Simulation summary

1. CdGa2SnO6 (space group P-3m1), ε_biax = +2% in the (0001) plane: CHGNet 0.3.0+D3(BJ) (machine-learned potential) mean atomic volume 12.0 A^3/atom
2. KLiHI (space group P4mm): PET-MAD-S 1.6 (machine-learned potential) mean atomic volume 27.6 A^3/atom
3. HfZrSe4 (space group Cmmm), at 4 GPa: DFT (PBE) mean atomic volume 25.4 A^3/atom
4. HfSiO4 (space group Ima2): DFT (PBE) mean atomic volume 25.5 A^3/atom [lab value: HfSiO4 (I41/amd): volume = 10.73 Å³/atom (diffraction)]